MGGAC run on cubic TiV₃ (Fm3̄m), neutral vanadium monovacancy (v_V) (next to 4 Ti and 4 V), 32-atom cell finished: density of states N(E) averaged over approximately EF ± 0.4 eV = 1.478 states/eV per atom
HSE06 hybrid DFT run on Sr2MgMoO6 (P-1), Se substituting for O (site 1 of 3), 1 in 18 finished: computed width of the largest electronic gap close to EF = 2.518 eV, computed highest occupied to lowest unoccupied eigenvalue gap = 2.518 eV [expt.: undoped Sr2MgMoO6 (P-1): optical gap 2.7 eV (at room temperature, from the onset of optical absorption)]
HSE12s run on trigonal Nb₁₀Ge₇ (P3̄1m) finished: computed energy gap = 0.00 eV
DFT (PBEsol) run on ScTi₃, (001)-oriented slab, about 9 Å thick ({0001} on the underlying hexagonal axes), with Sn for the outermost Sc finished: average nearest-neighbor distance = 2.764 angstrom, vertical distance between the top and bottom atoms = 7.537 angstrom, shortest interatomic distance between a substituted site and the remainder of the film = 2.984 angstrom
EV93 run on Ba2PdAg3Bi4 (P-4m2), Mg substituting for Ag (4-fold site), 16.7% Mg (remark: doubtful) finished: density of states N(E) averaged over approximately EF ± 0.4 eV = 0.361 states/eV per atom
DFT-LDA run on Cd2HgZn3Se6 (P3m1), neutral Zn interstitial, 36-atom cell, from the pure elements (remark: doubtful: it includes the strain energy of another functional's geometry) finished: formation energy = 1.57 eV
r2SCAN meta-GGA run on hexagonal Cr₄InGeC₂ (P6̄m2), aluminum incorporated on the germanium sublattice (Al_Ge), 1 in 4 (remark: doubtful: the cells may be in different spin or electronic states, so their differences needn't come from the stated change) finished: M_tot per cell = 21.29 μB
HSE06 hybrid DFT run on monoclinic Ta₄WC₂N₃ (Cm), neutral tantalum monovacancy (V_Ta) (next to 4 C and 2 N), 30-atom cell, from the pure elements (remark: doubtful: it includes the strain energy of another functional's geometry) finished: formation energy = 5.96 eV
DFT-LDA run on monoclinic CsCo₃O₆ (C2/m), neutral oxygen monovacancy (V_O) (site 1 of 2), 30-atom cell (remark: doubtful: the smearing may have much effect on the result) finished: spin polarisation near the Fermi level = -32.35 %, M_tot per cell = 4.555 μB, largest atomic spin magnetic moment = 0.509 μB
DFT (PBEsol) run on CaNi4AsP2 (P4/mmm), Se substituting for P, 1 in 8 finished: energy of substitution = 0.75 eV
HSE06 hybrid DFT run on tetragonal MgGeN₂ (I4̄2d), (110) surface, 8.3 Å film finished: average nearest-neighbor distance = 1.869 angstrom, extent of the slab's atomic coordinates along the surface normal = 6.925 angstrom, shortest interatomic distance d_min = 1.730 angstrom
HSE06 hybrid DFT run on hexagonal Y₃Rh₂Au₃ (P6̄2m), (101̄0) surface, 12.3 Å film (remark: doubtful: it includes the strain energy of another functional's geometry) finished: γ_surf = 1.46 J/m2
Stillinger-Weber (force field) run on Zn3SeTe2 (Cc) finished: VRH shear modulus G = 28.36 GPa, E_VRH = 74.87 GPa, νH = 0.320, isotropic aggregate VP = 4.393 km s⁻¹, S-wave velocity of the polycrystalline material = 2.260 km s⁻¹, Debye temperature (elastic) = 252.9 K
r2SCAN meta-GGA run on Sr2AuAg3Al4 (C222), Sn substituting for Al (site 2 of 3), 1 in 12 finished: density of states N(E) averaged over approximately EF ± 0.4 eV = 0.426 states/eV per atom
SevenNet-0 (machine-learned potential) run on tetragonal Ti₂MnFe (P4/mmm) finished: lowest ω_opt(Γ) (< 0 if imaginary) = 137.0 cm⁻¹
DFT (PBEsol) run on cubic RuCoGa₂ (Fm3̄m), (110) surface, 6.2 Å film finished: computed energy gap = 0.00 eV
HSE06 hybrid DFT run on cubic Fr₂TlRhF₆ (Fm3̄m), (110) surface, 9.8 Å film finished: average nearest-neighbor distance = 2.260 angstrom, extent of the slab's atomic coordinates along the surface normal = 9.093 angstrom, shortest interatomic distance d_min = 1.957 angstrom
PBEsol+DMFT run on stannite Cu2HgGeS4 (I-42m), Ti substituting for Hg, 1 in 5 finished: largest long-lived d-shell local moment in the paramagnetic state = 1.773 μB, largest instantaneous d-shell moment m_inst = 2.104 μB
DFT (PBEsol) run on orthorhombic Fe₃Co₄NiB₄ (Cmm2) finished: density of states N(E) averaged over approximately EF ± 0.4 eV = 0.893 states/eV per atom, spin polarisation near the Fermi level = -34.20 %, largest atomic spin magnetic moment = 1.861 μB
r2SCAN+SOC run on trigonal La₆IrTe₂ (P31m), chlorine incorporated on the tellurium sublattice (Cl_Te), 1 in 6 (remark: doubtful: it includes the strain energy of another functional's geometry) finished: energy of substitution = 0.52 eV
r2SCAN meta-GGA run on rhombohedral Pd₃S₈ (R3̄), neutral interstitial hydrogen (Hᵢ), 33-atom cell, S-rich finished: formation energy = 0.35 eV
r2SCAN meta-GGA run on monoclinic Ti₈N₃O₂ (C2/m), (110) surface, 5.0 Å film (remark: doubtful: it includes the strain energy of another functional's geometry) finished: γ_surf = 2.13 J/m2
HSEsol run on Ti₄Mo₃, (101̄1)-oriented slab, about 11 Å thick ({433} on the underlying cubic axes) finished: computed energy gap = 0.00 eV
SOGGA run on cubic La₂NiGa₆ (Fm3̄m), (111) surface, 10.2 Å film finished: vacuum work function = 3.76 eV